Relaxed structures from a DFT study of Ba on Ga's site in GaSb (F-43m)

They can include metastable forms and reference structures, such as a clean host or a free molecule. Learned potentials proposed many of the starting structures, and made any amorphous part.

A periodic cell (BaGa63Sb64, charge -1), relaxed in r2SCAN+rVV10:
128
Lattice="-12.2093 0 12.2093 0 12.2093 12.2093 -12.2093 12.2093 0" pbc="T T T"
Ga -9.046 9.088 0.051
Ga -3.066 0.133 3.049
Ga -6.114 3.08 3.043
Ga -9.138 6.119 3.072
Ga -12.161 9.091 3.163
Sb -4.576 4.603 4.569
Sb -7.626 7.662 4.585
Sb -10.657 10.736 4.57
Sb -13.705 13.799 4.57
Ga -6.112 0.041 6.098
Ga -9.166 3.08 6.097
Ga -3.056 3.071 6.102
Ga -6.107 6.116 6.103
Ga -9.173 9.176 6.105
Ga -12.226 12.219 6.095
Ga -6.106 12.209 6.105
Ga -12.221 6.046 6.18
Sb -7.641 4.603 7.635
Sb -10.692 7.641 7.633
Sb -4.588 7.661 7.622
Sb -13.752 10.704 7.625
Sb -7.64 10.691 7.638
Sb -16.801 13.763 7.619
Sb -10.693 13.753 7.619
Sb -13.742 16.804 7.619
Ga -0.051 9.073 9.037
Ga -9.165 0.132 9.145
Ga -15.283 6.147 9.139
Ga -3.081 6.11 9.13
Ga -12.221 9.177 9.149
Ga -15.274 12.236 9.146
Ga -6.108 3.071 9.156
Ga -9.172 6.12 9.169
Ga -6.107 9.176 9.17
Ga -9.163 12.235 9.155
Ga -12.215 15.277 9.151
Sb -10.689 4.574 10.686
Sb -13.738 7.649 10.682
Sb -7.635 7.64 10.689
Sb -16.795 10.703 10.668
Sb -10.686 10.701 10.679
Sb -4.571 10.731 10.658
Sb -19.85 13.797 10.714
Sb -13.741 13.754 10.679
Sb -7.627 13.753 10.685
Sb -16.8 16.803 10.679
Sb -10.676 16.801 10.671
Sb -13.749 19.823 10.673
Ga -18.237 6.045 12.2
Ga -6.194 6.029 12.212
Ga -12.214 6.105 12.206
Ga -3.175 9.071 12.161
Ga -15.27 9.177 12.199
Ga -9.159 9.175 12.212
Ga -18.324 12.219 12.194
Ga -12.213 12.225 12.207
Ga -6.104 12.219 12.217
Ga -15.269 15.277 12.206
Ga -9.158 15.277 12.21
Ga -12.213 18.299 12.209
Ba -12.233 23.097 12.187
Ga -21.456 15.215 12.268
Sb -23.036 13.604 13.595
Sb -13.733 4.574 13.731
Sb -16.786 7.641 13.729
Sb -10.689 7.644 13.73
Sb -13.74 10.7 13.735
Sb -7.635 10.702 13.742
Sb -16.801 13.753 13.728
Sb -10.685 13.754 13.736
Sb -4.584 13.804 13.692
Sb -19.912 16.75 13.745
Sb -13.751 16.802 13.746
Sb -7.629 16.813 13.73
Sb -16.891 19.765 13.708
Sb -10.681 19.833 13.74
Sb -19.85 10.734 13.763
Sb -14.458 22.207 14.449
Ga -15.25 6.119 15.248
Ga -18.314 9.176 15.248
Ga -21.405 12.332 15.223
Ga -24.36 15.218 15.176
Ga -9.151 6.132 15.269
Ga -12.207 9.174 15.261
Ga -6.084 9.19 15.27
Ga -15.264 12.234 15.258
Ga -9.154 12.233 15.267
Ga -18.324 15.278 15.265
Ga -12.211 15.278 15.263
Ga -15.27 18.35 15.269
Sb -22.884 16.753 16.721
Sb -13.73 7.64 16.785
Sb -16.782 10.691 16.781
Sb -10.679 10.702 16.787
Sb -19.831 13.744 16.799
Sb -13.735 13.753 16.794
Sb -7.631 13.77 16.788
Sb -16.79 16.805 16.785
Sb -10.688 16.813 16.791
Sb -19.84 19.882 16.79
Sb -16.81 22.998 16.791
Sb -13.712 19.783 16.877
Ga -12.207 6.032 18.23
Ga -15.249 9.176 18.313
Ga -9.149 9.191 18.336
Ga -12.203 12.219 18.318
Ga -21.365 15.279 18.306
Ga -15.273 15.277 18.32
Ga -18.32 18.334 18.311
Ga -15.285 21.411 18.278
Sb -22.921 19.769 19.742
Sb -16.797 13.737 19.834
Sb -10.729 13.807 19.836
Sb -19.846 16.806 19.841
Sb -16.805 19.892 19.825
Sb -19.839 22.999 19.82
Sb -13.764 10.732 19.851
Sb -13.759 16.767 19.894
Ga -18.352 21.41 21.344
Ga -15.22 12.331 21.413
Ga -12.277 15.24 21.436
Ga -18.311 15.277 21.358
Ga -21.362 18.35 21.363
Sb -22.18 22.205 22.172
Sb -16.734 16.765 22.872
Sb -19.75 19.781 22.919
Sb -13.601 13.637 23.028
Ga -15.192 15.238 24.354

A periodic cell (BaGa63Sb64, charge -1), relaxed in r2SCAN+rVV10 with forces of up to 0.10 eV/Å left:
128
Lattice="-12.2093 0 12.2093 0 12.2093 12.2093 -12.2093 12.2093 0" pbc="T T T"
Ga -3.1 3.104 0.024
Ga -12.204 15.095 2.891
Ga -9.188 6.143 3.048
Ga -6.117 9.153 3.035
Ga -3.17 0.033 3.163
Sb -4.585 4.586 4.581
Sb -7.642 7.644 4.582
Sb -10.683 10.693 4.569
Sb -13.744 13.745 4.585
Ga -0.023 5.934 5.949
Ga -9.183 3.064 6.118
Ga -3.058 3.059 6.112
Ga -12.216 6.1 6.117
Ga -6.112 6.109 6.103
Ga -9.166 9.176 6.11
Ga -3.04 9.163 6.128
Ga -12.218 12.201 6.098
Ga -6.117 12.196 6.079
Ga -9.165 15.231 6.068
Sb -7.637 4.586 7.633
Sb -10.684 7.633 7.633
Sb -4.586 7.642 7.637
Sb -13.744 10.682 7.631
Sb -7.623 10.686 7.643
Sb -16.793 13.734 7.62
Sb -10.689 13.731 7.626
Sb -13.744 16.786 7.633
Ga -12.202 21.112 8.94
Ga -6.124 3.033 9.149
Ga -6.101 15.23 9.136
Ga -9.129 18.272 9.145
Ga -12.28 3.131 9.159
Ga -9.151 6.12 9.169
Ga -3.062 6.117 9.162
Ga -12.22 9.152 9.156
Ga -6.066 9.195 9.188
Ga -15.276 12.203 9.154
Ga -9.16 12.212 9.159
Ga -12.214 15.252 9.155
Sb -10.67 4.58 10.684
Sb -13.743 7.628 10.683
Sb -7.615 7.65 10.686
Sb -16.806 10.669 10.665
Sb -10.687 10.68 10.681
Sb -4.519 10.717 10.716
Sb -19.874 13.741 10.683
Sb -13.745 13.732 10.681
Sb -7.631 13.734 10.687
Sb -16.795 16.772 10.669
Sb -10.686 16.781 10.679
Sb -13.755 19.86 10.72
Ba -12.198 23.394 11.359
Ga -12.212 6.094 12.2
Ga -6.141 6.057 12.198
Ga -15.274 9.155 12.201
Ga -9.159 9.156 12.213
Ga -18.345 12.186 12.181
Ga -12.213 12.206 12.208
Ga -6.099 12.213 12.218
Ga -15.276 15.249 12.211
Ga -9.16 15.261 12.212
Ga -6.06 18.244 12.224
Ga -12.213 18.305 12.208
Ga -9.133 21.293 12.248
Ga -21.454 15.179 12.256
Ga -15.276 21.39 12.351
Sb -23.069 13.516 13.492
Sb -13.735 4.583 13.745
Sb -16.789 7.623 13.732
Sb -10.689 7.625 13.73
Sb -19.871 10.691 13.739
Sb -13.742 10.68 13.732
Sb -7.634 10.685 13.737
Sb -16.815 13.716 13.717
Sb -10.685 13.734 13.737
Sb -19.882 16.739 13.703
Sb -13.743 16.78 13.734
Sb -7.658 16.805 13.748
Sb -16.829 19.781 13.732
Sb -4.612 13.762 13.758
Sb -10.77 19.879 13.769
Sb -13.861 22.919 13.973
Ga -9.179 6.055 15.235
Ga -6.127 9.119 15.244
Ga -21.457 12.276 15.177
Ga -18.344 15.238 15.247
Ga -15.26 6.112 15.267
Ga -12.211 9.152 15.256
Ga -15.272 12.211 15.251
Ga -9.16 12.208 15.268
Ga -12.214 15.257 15.263
Ga -6.145 15.281 15.275
Ga -15.276 18.293 15.271
Ga -12.305 21.362 15.358
Sb -22.921 16.639 16.65
Sb -13.734 7.631 16.792
Sb -16.782 10.666 16.779
Sb -10.683 10.675 16.787
Sb -19.868 13.693 16.753
Sb -13.739 13.729 16.786
Sb -7.654 13.75 16.799
Sb -16.809 16.757 16.773
Sb -10.693 16.799 16.783
Sb -19.858 19.795 16.757
Sb -13.778 19.798 16.844
Sb -16.841 22.855 16.805
Ga -12.207 12.203 18.315
Ga -6.089 12.224 18.276
Ga -15.272 15.253 18.308
Ga -18.318 18.294 18.305
Ga -21.348 21.338 18.286
Ga -15.289 21.356 18.338
Sb -22.872 19.624 19.641
Sb -16.791 13.707 19.817
Sb -19.839 16.744 19.812
Sb -13.765 16.818 19.815
Sb -19.813 22.94 19.773
Sb -13.724 10.703 19.883
Sb -10.75 13.784 19.854
Sb -16.819 19.836 19.851
Ga -9.172 12.249 21.313
Ga -15.216 12.34 21.43
Ga -15.282 18.318 21.365
Ga -18.363 21.355 21.36
Sb -22.022 21.979 21.993
Sb -16.797 16.766 22.874
Sb -19.783 19.745 22.94
Sb -13.732 13.897 22.967

A periodic cell (BaGa26Sb27, charge -1), relaxed in r2SCAN+rVV10 with forces of up to 0.23 eV/Å left:
54
Lattice="9.157 0 -9.157 0 9.157 -9.157 9.157 9.157 0" pbc="T T T"
Ga 12.146 12.148 -18.265
Ga 15.318 15.334 -18.122
Sb 10.37 10.56 -17.124
Sb 13.691 13.739 -16.802
Sb 16.863 16.788 -16.498
Ga 11.98 9.233 -15.494
Ga 9.214 12.144 -15.347
Ga 15.272 12.274 -15.273
Ga 12.233 15.284 -15.235
Ga 6.153 9.118 -15.075
Sb 13.493 10.774 -13.98
Sb 10.659 13.735 -13.79
Sb 10.729 7.692 -13.714
Sb 7.679 10.76 -13.668
Sb 16.875 13.71 -13.712
Sb 13.808 16.717 -13.66
Ga 14.965 9.199 -12.503
Ga 12.237 6.133 -12.186
Ga 3.227 9.122 -12.168
Ga 9.186 9.183 -12.175
Ga 12.197 12.28 -12.206
Ga 9.331 15.334 -12.174
Ga 6.168 6.032 -12.139
Ga 6.209 12.319 -12.11
Sb 15.952 11.495 -11.509
Sb 10.705 4.59 -10.679
Sb 7.654 7.649 -10.662
Sb 10.711 10.728 -10.653
Sb 13.758 7.662 -10.646
Sb 4.65 10.755 -10.647
Sb 13.74 13.724 -10.588
Sb 7.727 13.88 -10.591
Sb 10.933 16.802 -10.633
Ga 6.095 2.997 -9.056
Ga 3.125 6.086 -9.088
Ga 9.169 6.102 -9.146
Ga 6.139 9.182 -9.133
Ga 12.226 9.194 -9.118
Ga 9.219 12.269 -9.103
Sb 7.632 4.592 -7.613
Sb 10.694 7.64 -7.617
Sb 4.591 7.692 -7.598
Sb 7.663 10.73 -7.613
Sb 10.76 13.758 -7.55
Sb 13.788 10.61 -7.506
Ga 6.121 6.136 -6.085
Ga 9.192 9.197 -6.09
Ga 3.123 3.045 -6.031
Ga 0.08 6.062 -5.994
Sb 7.657 7.669 -4.561
Sb 4.635 4.61 -4.523
Sb 10.798 10.614 -4.526
Ga 0.096 2.986 -3.042
Ba 8.131 8.889 -1.034

A periodic cell (BaGa63Sb64, atomic moments summing to 0.5 μB), relaxed in r2SCAN+rVV10:
128
Lattice="-12.2093 0 12.2093 0 12.2093 12.2093 -12.2093 12.2093 0" pbc="T T T"
Ga -6.052 6.059 0.007
Ga -9.152 6.174 3.041
Ga -3.1 0.185 3.085
Ga -6.116 3.093 3.054
Ga -12.215 9.05 3.218
Sb -4.576 4.611 4.576
Sb -7.623 7.678 4.577
Sb -10.676 10.725 4.561
Sb -13.697 13.806 4.591
Ga -6.091 0.023 6.089
Ga -9.138 3.101 6.065
Ga -3.053 3.088 6.111
Ga -6.098 6.141 6.099
Ga -9.176 9.175 6.101
Ga -12.223 12.211 6.101
Ga -6.107 12.203 6.109
Ga -12.188 6 6.2
Sb -7.62 4.611 7.619
Sb -10.686 7.63 7.631
Sb -4.574 7.676 7.625
Sb -13.739 10.685 7.629
Sb -7.641 10.683 7.64
Sb -16.782 13.749 7.618
Sb -10.693 13.743 7.628
Sb -13.737 16.817 7.641
Ga -8.972 0.195 8.965
Ga -6.067 3.098 9.135
Ga -3.04 6.167 9.15
Ga -15.261 12.218 9.146
Ga -15.254 6.097 9.16
Ga -9.158 6.111 9.158
Ga -18.305 9.151 9.166
Ga -12.211 9.159 9.156
Ga -6.099 9.175 9.175
Ga -9.161 12.223 9.158
Ga -12.214 15.271 9.155
Sb -10.681 4.574 10.679
Sb -13.732 7.633 10.683
Sb -7.63 7.631 10.685
Sb -16.781 10.692 10.678
Sb -10.682 10.688 10.68
Sb -4.559 10.722 10.677
Sb -13.734 13.742 10.679
Sb -7.632 13.745 10.689
Sb -19.797 13.806 10.691
Sb -16.76 16.822 10.668
Sb -10.68 16.791 10.684
Sb -13.693 19.9 10.691
Ga -6.208 5.99 12.184
Ga -12.211 6.095 12.207
Ga -3.227 9.036 12.218
Ga -21.257 9.156 12.158
Ga -15.257 9.161 12.204
Ga -9.158 9.158 12.209
Ga -18.306 12.218 12.194
Ga -12.207 12.213 12.207
Ga -6.105 12.211 12.216
Ga -21.458 15.195 12.236
Ga -15.255 15.275 12.2
Ga -9.156 15.269 12.217
Ga -12.207 18.316 12.208
Ba -12.431 23.129 12.39
Sb -23.044 13.614 13.595
Sb -13.734 4.576 13.735
Sb -16.785 7.641 13.731
Sb -10.686 7.631 13.727
Sb -19.846 10.732 13.74
Sb -13.732 10.691 13.735
Sb -7.628 10.685 13.735
Sb -10.681 13.741 13.737
Sb -16.786 13.753 13.725
Sb -4.603 13.812 13.69
Sb -19.911 16.712 13.732
Sb -13.738 16.802 13.737
Sb -7.646 16.821 13.738
Sb -16.926 19.698 13.73
Sb -10.692 19.904 13.692
Sb -14.55 22.213 14.548
Ga -9.163 6.094 15.249
Ga -18.31 9.188 15.243
Ga -21.418 12.317 15.203
Ga -24.359 15.233 15.185
Ga -15.249 6.121 15.254
Ga -6.121 9.141 15.264
Ga -12.202 9.161 15.256
Ga -15.254 12.23 15.254
Ga -9.145 12.217 15.257
Ga -18.329 15.251 15.265
Ga -12.202 15.277 15.255
Ga -15.278 18.301 15.28
Sb -22.889 16.759 16.747
Sb -13.727 7.643 16.788
Sb -16.776 10.701 16.78
Sb -10.676 10.693 16.779
Sb -19.842 13.721 16.794
Sb -13.725 13.752 16.786
Sb -7.621 13.75 16.78
Sb -16.796 16.768 16.797
Sb -10.67 16.826 16.758
Sb -19.85 19.828 16.785
Sb -16.8 22.911 16.794
Sb -13.728 19.709 16.918
Ga -12.211 6.055 18.257
Ga -15.238 9.188 18.315
Ga -9.165 9.15 18.3
Ga -12.194 12.217 18.304
Ga -15.266 15.248 18.33
Ga -21.369 15.26 18.305
Ga -18.316 18.308 18.317
Ga -15.269 21.355 18.325
Sb -16.791 13.717 19.847
Sb -10.695 13.808 19.793
Sb -19.84 16.778 19.84
Sb -22.89 19.768 19.772
Sb -16.786 19.834 19.849
Sb -19.78 22.882 19.778
Sb -13.734 10.732 19.852
Sb -13.736 16.721 19.901
Ga -12.151 9.146 21.253
Ga -15.198 12.317 21.423
Ga -12.24 15.208 21.445
Ga -18.306 15.258 21.367
Ga -21.359 18.308 21.364
Sb -22.417 22.707 22.417
Sb -16.756 16.765 22.888
Sb -19.774 19.775 22.894
Sb -13.595 13.635 23.039
Ga -15.193 15.243 24.357

A periodic cell (BaGa26Sb27, atomic moments summing to 0.5 μB), relaxed in r2SCAN+rVV10 with forces of up to 0.15 eV/Å left:
54
Lattice="9.157 0 -9.157 0 9.157 -9.157 9.157 9.157 0" pbc="T T T"
Ga 12.107 12.096 -18.295
Ga 15.225 15.231 -18.195
Sb 10.341 10.527 -17.097
Sb 13.627 13.68 -16.809
Sb 16.725 16.498 -16.378
Ga 11.991 9.207 -15.508
Ga 9.216 12.156 -15.342
Ga 6.162 9.151 -15.136
Sb 13.493 10.74 -13.985
Sb 10.651 13.746 -13.782
Sb 10.734 7.676 -13.713
Sb 7.685 10.74 -13.687
Sb 16.832 13.642 -13.691
Sb 13.799 16.731 -13.713
Ga 14.976 9.191 -12.495
Ga 6.15 6.06 -12.177
Ga 3.224 9.123 -12.192
Ga 9.179 9.166 -12.183
Ga 12.193 12.262 -12.238
Ga 9.301 15.341 -12.172
Ga 6.196 12.29 -12.141
Sb 16.035 11.471 -11.537
Sb 10.705 4.583 -10.682
Sb 7.643 7.639 -10.679
Sb 13.723 7.648 -10.658
Sb 4.642 10.735 -10.664
Sb 10.704 10.722 -10.678
Sb 10.859 16.861 -10.658
Sb 7.708 13.841 -10.617
Sb 13.69 13.768 -10.648
Ba 17.12 8.879 -9.954
Ga 9.159 6.102 -9.164
Ga 6.09 3.104 -9.13
Ga 3.079 6.131 -9.134
Ga 6.128 9.168 -9.148
Ga 12.198 9.188 -9.133
Ga 9.196 12.241 -9.124
Sb 7.64 4.599 -7.614
Sb 10.681 7.633 -7.632
Sb 4.59 7.667 -7.616
Sb 13.832 10.616 -7.614
Sb 7.655 10.703 -7.629
Sb 10.782 13.71 -7.601
Ga 3.175 3.028 -6.094
Ga 6.125 6.14 -6.089
Ga 12.213 6.122 -6.096
Ga 9.182 9.186 -6.096
Ga 6.091 12.236 -6.148
Ga 0.174 5.97 -5.955
Sb 4.641 4.59 -4.551
Sb 7.648 7.672 -4.554
Sb 10.837 10.601 -4.592
Ga 0.178 2.949 -3.064
Ga 3.084 6.097 -3.052

A periodic cell (BaGa26Sb27, atomic moments summing to 0.5 μB), relaxed in r2SCAN+rVV10:
54
Lattice="9.157 0 -9.157 0 9.157 -9.157 9.157 9.157 0" pbc="T T T"
Ga 12.172 12.124 -18.253
Sb 10.474 10.569 -17.014
Sb 13.685 13.698 -16.789
Sb 16.784 16.327 -16.274
Ga 12.049 9.183 -15.438
Ga 9.236 12.148 -15.323
Ga 12.21 15.247 -15.239
Ga 6.203 9.059 -15.115
Sb 13.553 10.689 -13.912
Sb 10.632 13.744 -13.759
Sb 10.791 7.643 -13.666
Sb 7.717 10.694 -13.693
Sb 16.8 13.635 -13.655
Sb 13.718 16.771 -13.684
Ga 15.083 9.179 -12.407
Ga 6.105 6.098 -12.183
Ga 9.205 9.134 -12.163
Ga 12.188 12.237 -12.243
Ga 9.243 15.313 -12.163
Ga 3.079 9.094 -12.119
Ga 6.195 12.202 -12.138
Sb 16.054 11.524 -11.516
Sb 7.644 7.622 -10.668
Sb 4.597 10.695 -10.663
Sb 10.737 10.686 -10.659
Sb 13.58 13.866 -10.673
Sb 10.759 4.601 -10.639
Sb 13.818 7.629 -10.607
Sb 7.715 13.758 -10.632
Sb 10.558 16.966 -10.603
Ba 16.974 9.271 -9.446
Ga 12.077 15.397 -9.172
Ga 5.975 3.231 -9.149
Ga 9.173 6.102 -9.141
Ga 6.106 9.149 -9.147
Ga 12.245 9.155 -9.118
Ga 9.213 12.195 -9.111
Ga 6.168 15.189 -9.028
Sb 7.646 4.585 -7.61
Sb 4.556 7.641 -7.635
Sb 10.697 7.633 -7.61
Sb 13.881 10.594 -7.604
Sb 7.649 10.674 -7.626
Sb 10.832 13.655 -7.604
Ga 3.221 2.99 -6.063
Ga 6.123 6.14 -6.106
Ga 9.179 9.175 -6.079
Ga 6.093 12.196 -6.132
Ga 0.297 5.849 -5.859
Sb 7.643 7.654 -4.555
Sb 10.807 10.627 -4.576
Sb 4.684 4.568 -4.536
Ga 0.206 2.983 -2.999
Ga 3.167 6.089 -3.002

A periodic cell (BaGa26Sb27, charge +1), relaxed in HSE06:
54
Lattice="9.157 0 -9.157 0 9.157 -9.157 9.157 9.157 0" pbc="T T T"
Sb 10.463 10.514 -17.006
Sb 13.626 13.597 -16.818
Sb 16.05 16.512 -16.07
Ga 12.124 9.301 -15.349
Ga 15.236 12.203 -15.25
Ga 9.068 6.108 -15.066
Sb 10.649 13.602 -13.842
Sb 10.679 7.717 -13.743
Sb 13.724 10.657 -13.746
Sb 13.73 16.632 -13.746
Sb 7.664 10.821 -13.625
Sb 16.802 13.596 -13.639
Ga 6.153 6.016 -12.157
Ga 12.183 6.167 -12.204
Ga 9.142 9.167 -12.178
Ga 12.216 12.203 -12.238
Ga 9.144 2.949 -12.087
Ga 15.324 9.294 -12.145
Sb 11.388 16.528 -11.407
Sb 10.684 4.588 -10.704
Sb 7.631 7.622 -10.681
Sb 13.724 7.709 -10.697
Sb 10.666 10.733 -10.683
Sb 13.823 13.598 -10.671
Sb 4.695 10.824 -10.641
Sb 7.691 13.929 -10.621
Sb 16.98 10.509 -10.489
Ga 6.224 2.955 -9.176
Ga 12.068 2.957 -9.158
Ga 3.241 6.111 -9.242
Ga 9.147 6.072 -9.166
Ga 6.14 9.168 -9.165
Ga 12.162 9.162 -9.161
Ga 9.152 12.259 -9.161
Ba 9.141 16.88 -9.16
Ga 15.057 6.101 -9.092
Sb 10.665 7.618 -7.651
Sb 13.601 10.825 -7.69
Sb 10.603 13.941 -7.708
Sb 7.607 4.588 -7.629
Sb 4.573 7.716 -7.633
Sb 7.636 10.733 -7.641
Ga 9.155 2.958 -6.243
Ga 2.993 3.266 -6.163
Ga 12.144 6.016 -6.169
Ga 6.112 6.169 -6.127
Ga 9.16 9.162 -6.147
Ga 5.952 0.419 -5.977
Sb 10.637 10.818 -4.705
Sb 4.569 4.688 -4.588
Sb 7.619 7.711 -4.587
Ga 9.225 6.108 -3.251
Ga 3.204 0.412 -3.207
Ga 6.144 3.264 -3.013

A periodic cell (BaGa26Sb27, net moment 1 μB), relaxed in HSE06:
54
Lattice="9.157 0 -9.157 0 9.157 -9.157 9.157 9.157 0" pbc="T T T"
Sb 10.48 10.536 -16.989
Sb 13.628 13.662 -16.799
Sb 16.093 16.332 -16.088
Ga 12.145 9.322 -15.327
Ga 15.251 12.255 -15.247
Ga 9.152 6.082 -15.097
Sb 10.67 13.665 -13.842
Sb 10.697 7.725 -13.735
Sb 13.735 10.707 -13.735
Sb 7.671 10.809 -13.687
Sb 13.729 16.853 -13.74
Sb 16.797 13.674 -13.631
Ga 6.101 6.128 -12.211
Ga 12.195 6.179 -12.187
Ga 9.143 9.195 -12.192
Ga 12.222 12.255 -12.222
Ga 9.115 3.006 -12.087
Ga 15.329 9.323 -12.14
Sb 11.382 16.33 -11.378
Sb 10.685 4.612 -10.682
Sb 7.629 7.656 -10.684
Sb 13.744 7.722 -10.688
Sb 10.688 10.735 -10.688
Sb 13.839 13.67 -10.674
Sb 4.628 10.809 -10.638
Sb 7.664 13.843 -10.649
Sb 16.988 10.547 -10.483
Ga 6.229 3.005 -9.198
Ga 3.217 6.079 -9.159
Ga 9.158 6.127 -9.155
Ga 6.123 9.194 -9.167
Ga 9.16 12.239 -9.153
Ba 9.145 16.925 -9.169
Ga 12.084 2.994 -9.118
Ga 15.101 6.071 -9.147
Ga 12.197 9.197 -9.142
Sb 13.686 10.822 -7.678
Sb 10.649 13.852 -7.663
Sb 7.632 4.612 -7.628
Sb 4.579 7.722 -7.615
Sb 10.684 7.659 -7.63
Sb 7.628 10.735 -7.623
Ga 9.195 2.995 -6.227
Ga 6.043 0.291 -6.053
Ga 3.043 3.195 -6.114
Ga 12.207 6.119 -6.107
Ga 6.129 6.178 -6.116
Ga 9.176 9.198 -6.115
Sb 4.581 4.691 -4.575
Sb 7.627 7.724 -4.568
Sb 10.64 10.821 -4.625
Ga 9.167 6.073 -3.212
Ga 3.105 0.291 -3.109
Ga 6.114 3.183 -3.041

A periodic cell (BaGa26Sb27, charge -1), relaxed in HSE06:
54
Lattice="9.157 0 -9.157 0 9.157 -9.157 9.157 9.157 0" pbc="T T T"
Sb 10.515 10.582 -16.996
Sb 13.694 13.743 -16.791
Sb 16.621 16.874 -16.563
Ga 12.131 9.306 -15.329
Ga 9.06 6.191 -15.171
Ga 15.254 12.264 -15.24
Sb 10.681 13.597 -13.897
Sb 13.745 10.684 -13.751
Sb 10.678 7.726 -13.737
Sb 7.626 10.79 -13.696
Sb 16.771 13.768 -13.674
Sb 13.734 16.899 -13.747
Ga 6.07 6.146 -12.205
Ga 12.196 6.223 -12.167
Ga 9.138 9.215 -12.194
Ga 12.237 12.22 -12.227
Ga 9.095 3.107 -12.134
Ga 15.322 9.322 -12.125
Sb 11.597 15.87 -11.596
Sb 10.692 4.641 -10.669
Sb 7.616 7.673 -10.681
Sb 10.681 10.74 -10.672
Sb 4.55 10.757 -10.653
Sb 13.765 7.727 -10.649
Sb 13.836 13.65 -10.65
Sb 7.608 13.831 -10.614
Sb 16.925 10.699 -10.531
Ba 9.485 17.239 -9.744
Ga 6.085 9.195 -9.16
Ga 6.184 3.031 -9.125
Ga 12.134 3.055 -9.09
Ga 3.137 6.013 -9.12
Ga 9.157 6.155 -9.147
Ga 12.208 9.222 -9.126
Ga 9.147 12.251 -9.137
Ga 15.222 6.196 -9.034
Sb 7.628 4.644 -7.606
Sb 4.542 7.689 -7.624
Sb 10.688 7.678 -7.611
Sb 7.615 10.719 -7.614
Sb 13.691 10.802 -7.603
Sb 10.596 13.84 -7.585
Ga 9.151 2.96 -6.241
Ga 3.007 3.164 -6.062
Ga 12.226 6.132 -6.098
Ga 6.103 6.182 -6.08
Ga 9.165 9.202 -6.08
Ga 6.019 0.17 -6.015
Sb 4.557 4.683 -4.543
Sb 7.644 7.697 -4.518
Sb 10.633 10.78 -4.54
Ga 9.152 5.943 -3.212
Ga 3.017 0.085 -3.04
Ga 6.078 3.149 -3.012

A periodic cell (BaGa26Sb27, charge +1), relaxed in DD-RSH-CAM:
54
Lattice="9.157 0 -9.157 0 9.157 -9.157 9.157 9.157 0" pbc="T T T"
Sb 10.431 10.489 -17.038
Sb 13.62 13.589 -16.82
Sb 16.047 16.521 -16.067
Ga 12.112 9.315 -15.361
Ga 15.235 12.205 -15.248
Ga 9.067 6.111 -15.064
Sb 10.646 13.596 -13.848
Sb 10.684 7.722 -13.748
Sb 13.723 10.654 -13.746
Sb 13.73 16.641 -13.746
Sb 7.669 10.824 -13.617
Sb 16.804 13.589 -13.632
Ga 6.152 6.018 -12.158
Ga 12.186 6.171 -12.207
Ga 9.144 9.164 -12.177
Ga 12.217 12.205 -12.239
Ga 9.146 2.937 -12.076
Ga 15.334 9.308 -12.135
Sb 11.391 16.538 -11.41
Sb 10.687 4.59 -10.709
Sb 7.632 7.619 -10.68
Sb 13.73 7.713 -10.701
Sb 10.667 10.735 -10.684
Sb 13.829 13.591 -10.668
Sb 4.703 10.828 -10.635
Sb 7.696 13.939 -10.617
Sb 17.011 10.484 -10.458
Ga 6.235 2.944 -9.174
Ga 12.057 2.946 -9.16
Ga 3.243 6.114 -9.244
Ga 9.146 6.068 -9.166
Ga 6.143 9.165 -9.162
Ga 12.16 9.159 -9.164
Ga 9.152 12.26 -9.161
Ba 9.141 16.839 -9.16
Ga 15.055 6.103 -9.09
Sb 10.664 7.615 -7.652
Sb 13.593 10.829 -7.695
Sb 10.599 13.952 -7.713
Sb 7.603 4.589 -7.626
Sb 4.568 7.721 -7.628
Sb 7.636 10.735 -7.639
Ga 9.153 2.947 -6.254
Ga 2.987 3.275 -6.169
Ga 12.146 6.018 -6.168
Ga 6.109 6.173 -6.124
Ga 9.158 9.159 -6.148
Ga 5.939 0.432 -5.965
Sb 10.633 10.821 -4.712
Sb 4.569 4.684 -4.589
Sb 7.615 7.715 -4.581
Ga 9.227 6.111 -3.252
Ga 3.218 0.427 -3.22
Ga 6.149 3.273 -3.008

A periodic cell (BaGa26Sb27, net moment 1 μB), relaxed in DD-RSH-CAM with forces of up to 0.13 eV/Å left:
54
Lattice="9.157 0 -9.157 0 9.157 -9.157 9.157 9.157 0" pbc="T T T"
Sb 10.447 10.507 -17.022
Sb 13.62 13.657 -16.8
Sb 16.084 16.327 -16.078
Ga 12.134 9.337 -15.338
Ga 15.251 12.259 -15.246
Ga 9.155 6.084 -15.092
Sb 10.67 13.661 -13.85
Sb 10.702 7.732 -13.739
Sb 13.735 10.708 -13.735
Sb 7.677 10.815 -13.682
Sb 13.728 16.868 -13.741
Sb 16.797 13.671 -13.624
Ga 6.094 6.133 -12.217
Ga 12.197 6.183 -12.188
Ga 9.143 9.192 -12.191
Ga 12.222 12.259 -12.222
Ga 9.112 2.997 -12.075
Ga 15.339 9.338 -12.129
Sb 11.392 16.325 -11.387
Sb 10.687 4.613 -10.685
Sb 7.628 7.651 -10.684
Sb 13.749 7.729 -10.692
Sb 10.689 10.735 -10.69
Sb 13.847 13.666 -10.674
Sb 4.634 10.815 -10.631
Sb 7.669 13.851 -10.643
Sb 17.021 10.518 -10.45
Ga 6.242 2.996 -9.201
Ga 3.221 6.081 -9.157
Ga 9.158 6.124 -9.155
Ga 6.125 9.191 -9.166
Ga 9.16 12.236 -9.153
Ba 9.144 16.869 -9.169
Ga 12.071 2.984 -9.116
Ga 15.096 6.072 -9.147
Ga 12.195 9.195 -9.142
Sb 13.68 10.829 -7.685
Sb 10.644 13.861 -7.669
Sb 7.63 4.613 -7.625
Sb 4.576 7.729 -7.61
Sb 10.685 7.655 -7.629
Sb 7.627 10.735 -7.621
Ga 9.197 2.985 -6.24
Ga 6.045 0.306 -6.057
Ga 3.04 3.204 -6.118
Ga 12.212 6.123 -6.103
Ga 6.128 6.183 -6.114
Ga 9.176 9.195 -6.115
Sb 4.581 4.693 -4.575
Sb 7.622 7.732 -4.562
Sb 10.633 10.829 -4.631
Ga 9.166 6.074 -3.216
Ga 3.101 0.306 -3.106
Ga 6.118 3.191 -3.037
